[HSE06+D3] C10H15N3O8 (P1) (remark: doubtful): electron effective mass = 5.76 m_0
[PBE0] barium strontium oxide (BaSr₃O₃) (No. 44), (001) in-plane biaxial strain of -0.5%: computed band gap = 1.25 eV
[rev-vdW-DF2] HfSn2S5Se (Cm), at 1 GPa (remark: doubtful): directionally averaged hole effective mass (harmonic mean) = 0.551 m_0
[PET-OMat-S+D3(BJ) (machine-learned potential)] ordered Zn₀.₄Hg₀.₆Te (No. 119): Voigt–Reuss–Hill shear modulus = 15.27 GPa, isotropic Young's modulus in the Voigt–Reuss–Hill (VRH) scheme = 40.90 GPa, c11 = 66.92 GPa, c12 = 22.90 GPa, c13 = 36.74 GPa, c33 = 53.96 GPa
[r2SCAN] TiIrGa5 (P4/mmm): volumetric mass density = 8.641 g/cm³, mean NN distance = 2.591 angstrom, lattice parameter a = 4.164 angstrom, length of lattice vector c = 6.524 angstrom, mean Ti-site bond distance (CN = 14) = 2.902 angstrom
[mBEEF] Pt₃AuSn₈ intermetallic (No. 148), 6 GPa: density of states N(E) averaged over approximately E_F ± 0.4 eV = 0.461 states/eV per atom
[rev-vdW-DF2] In₂Ga₂SSe₃ (No. 6), (001) in-plane biaxial strain of -2.4%: directionally averaged hole effective mass (harmonic mean) = 0.254 m_0, energy difference ΔE with respect to the unstrained lattice = 9.083 meV/atom, average in-plane stress (σ_xx + σ_yy)/2 (tensile > 0) = -2.304 GPa
[DD-r2SCANH] Cs2NaSbClF5 (I4mm): computed minimum vertical band gap = 7.073 eV
[PBEsol] ZnY2GeN4 (I-42m): volumetric mass density = 5.315 g/cm³, mean NN distance = 2.010 angstrom, lattice parameter a = 4.945 angstrom, length of lattice vector c = 9.501 angstrom, mean Y-site bond distance (CN = 4) = 2.214 angstrom
[LDA] lead nickel bromide (PbNi₂Br₆) (No. 162) (remark: doubtful: the gap is so narrow that the bands may be inverted): directionally averaged hole effective mass (harmonic mean) = 1.416 m_0
[r2SCAN+D3(BJ)] C₄H₆AuF₆N₂P (No. 205): cell volume per atom = 11.2 Å³ per atom [measured: volume = 11.80 Å³/atom (90 K, diffraction)]
[PBEsol+DMFT] lanthanum nickel aluminum silicide (La₂NiAl₄Si₂) (No. 139): max. long-lived d moment (PM state) = 0.003 μB, largest instantaneous d-shell moment m_inst = 0.961 μB, effective mass enhancement = 1.015
[PBEsol+DMFT] zinc chromium oxide (ZnCrO₂) (No. 65): max. long-lived d moment (PM state) = 3.843 μB, largest instantaneous d-shell moment m_inst = 3.900 μB
[EAM (force field)] Fe8Ag (I4/mmm), -1.2% biaxial strain in the (001) plane: energy difference ΔE with respect to the unstrained lattice = 2.146 meV/atom, average in-plane stress (σ_xx + σ_yy)/2 (tensile > 0) = -2.303 GPa
[LDA] Hf₃Zr₃GeSi₂ (No. 189): cell volume per atom = 18.6 Å³ per atom
[PET-OMat-S (machine-learned potential)] Mn₅Pd intermetallic (No. 164): c44 = 70.46 GPa, ν_H = 0.234, polycrystalline P-wave velocity = 5.119 km/s, shear sound speed (polycrystalline) = 3.015 km/s, Debye temperature from elastic wave velocities = 435.2 K
[PBEsol] PbZnSSe (P63mc): formation energy = -0.45 eV atom⁻¹
[HLE17] K2Te5 (C2/m): directionally averaged hole effective mass (harmonic mean) = 0.452 m_0
[HSE06] CdHgZn6Te8 (Cm): computed minimum vertical band gap = 1.518 eV
[MACE-MPA-0 (machine-learned potential)] Sc3AsOS2 (C2/m): Voigt–Reuss–Hill shear modulus = 36.67 GPa, isotropic Young's modulus in the Voigt–Reuss–Hill (VRH) scheme = 91.18 GPa, ν_H = 0.243, polycrystalline P-wave velocity = 5.520 km/s, shear sound speed (polycrystalline) = 3.216 km/s, Debye temperature from elastic wave velocities = 395.3 K
[LDA] tetragonal CHN (No. 107): cell volume per atom = 10.6 Å³ per atom
[PET-OMat-S (machine-learned potential)] Ti₅Mo₄ intermetallic (No. 164): cell volume per atom = 16.2 Å³ per atom
[LDA] yttrium titanium germanide (YTi₂Ge₄) (No. 71), with the lattice vectors of YSc₂Ge₄: computed band gap = 0.00 eV
[PET-OMAD-S (machine-learned potential)] B₆As₅Sb (No. 8): Debye temperature from elastic wave velocities = 571.1 K
[PBEsol+U] magnesium zinc vanadium oxide (MgZnV₂O₆) (No. 38), up-up-down spin configuration: maximum atom-resolved spin moment = 0.742 μB, total energy difference ΔE relative to the FM-initialised state = 0.133 meV per V atom
[HSE06] HfTaS₂Se₂ (No. 164) (remark: doubtful: it includes the strain energy of another functional's geometry): formation energy = -1.30 eV atom⁻¹
[PBEsol+SOC] CoPt₃ intermetallic (No. 221), under uniaxial strain of -1.5% in the [110] direction: density of states N(E) averaged over approximately E_F ± 0.2 eV = 1.442 states/eV per atom, maximum atom-resolved spin moment = 1.905 μB, maximum absolute local orbital moment = 0.066 μB [measured: unstrained CoPt3 (Pm-3m): ordered moment = 1.64 μB (for Co, polarized neutron diffraction)]
[PBEsol] scandium bismuth oxide (ScBiO₃) (No. 2): directionally averaged hole effective mass (harmonic mean) = 2.290 m_0
[r2SCAN] AlSiSb (No. 156), (11-20) in-plane biaxial strain of -3% (remark: doubtful: the gap is so narrow that the bands may be crossed or inverted): computed band gap = 0.14 eV
[WC] W₂Au intermetallic (No. 12): density of states N(E) averaged over approximately E_F ± 0.2 eV = 0.703 states/eV per atom
[r2SCAN] magnesium cadmium zinc sulfide (MgCd₄Zn₃S₈) (No. 156), under uniaxial strain of -1.6% in the [0001] direction: directionally averaged hole effective mass (harmonic mean) = 0.560 m_0, energy difference ΔE with respect to the unstrained lattice = 1.752 meV/atom, uniaxial tensile stress (negative in compression) = -1.390 GPa
[MACE-MPA-0 (machine-learned potential)] FeCoIn intermetallic (No. 194): formation energy = 0.24 eV atom⁻¹